Simulation summary

Si2GeO6 [No. 5]
functional: DFT (PBEsol)
density ρ: 3.170 g/cm3
average nearest-neighbour interatomic distance: 1.639 Å
unit-cell edge length a: 8.666 Å
b lattice parameter: 4.932 Å
lattice constant c: 5.511 Å
lattice parameter β (conventional cell): 90.65 degrees

strontium titanate (SrTiO3) [No. 99]
functional: RPBE
V/N: 13 Å^3/atom
experiment: SrTiO3 (Pm-3m): volume = 11.91 Å³/atom (diffraction)

hexagonal diamond Si [P63/mmc], (0001) surface, 12.7 Å film, hydrogen-capped
functional: DFT (PBE)
ionization potential (IP): 4.6 eV

rock-salt yttrium nitride [No. 225]
functional: DFT (PBEsol)
ω_max(Γ) of the simulation cell: 442.7 cm-1

BC2N [No. 17], (110) face, film 7.7 angstroms in thickness
functional: HSE06@PBE
ionization potential (IP): 5.6 eV

fluorite-type cobalt disilicide [No. 225], Va(Si)^×, 24-atom host supercell
functional: PW91
N(E) within ~0.4 eV of EF: 0.437 states/eV per atom

Ge5Si [No. 156], (11-20) face, H-capped slab of thickness 6.0 Å
functional: DFT (PBE)
CBM depth below vacuum: 3.4 eV

WSSe [No. 164]
functional: PBE+D3(BJ)
unit-cell edge length a: 3.214 Å
lattice constant c: 24.90 Å
density ρ: 8.792 g/cm3
average nearest-neighbour interatomic distance: 2.452 Å
average interlayer distance d: 6.226 Å

silica (SiO2) [No. 9], (010) face, film 4.3 angstroms in thickness
functional: PBEsol+D3(BJ)
CBM depth below vacuum: 2.1 eV
experiment: SiO2 (amorphous): electron affinity = 0.9 eV (298 K)

InGa2Al2As5 [Cm], (010) surface, 8.2 Å film
functional: r2SCAN meta-GGA
remark: doubtful: it includes the strain energy of another functional's geometry
specific surface energy: 0.7 J m-2

TiGaAl [No. 109], Ti(Al)^× (next to 2 Al, 6 Ga and 4 Ti), 24-atom host supercell
functional: DFT (PBEsol)
average outward movement of the atoms coordinating the defect site: -0.002 Å
largest atomic shift in the host crystal: 0.079 Å

MnFeNi2 [No. 119], (100) face, film 7.1 angstroms in thickness
functional: DFT (PBE)
N(E) within ~0.2 eV of EF: 1.008 states/eV per atom
spin polarisation near the Fermi level: -49.97 %
largest on-site spin moment: 3.846 μB

Ga3Al3N5P [No. 156], O(N) (site 3 of 5), sublattice concentration 1/15
functional: r2SCAN meta-GGA
N(E) within ~0.4 eV of EF: 0.083 states/eV per atom

ordered MoSSe0.25Te0.75 [No. 6], Va(Te)^× (site 3 of 3), 24-atom simulation cell, with respect to the elemental phases
functional: DFT-LDA
remark: doubtful: it includes the strain energy of another functional's geometry
E_form: 2.5 eV

Ga5AlAs3Sb3 [No. 146], Pb(Ga) (site 3 of 3), sublattice concentration 1/10
functional: MS2
remark: doubtful: it includes the strain energy of another functional's geometry
substitution energy: 1.6 eV

Ti4NbN5 [Immm], (001) surface, 7.5 Å film
functional: DFT (PBEsol)
average nearest-neighbour interatomic distance: 2.007 Å
distance between the top and bottom atomic planes of the slab: 5.956 Å
minimum interatomic distance: 1.960 Å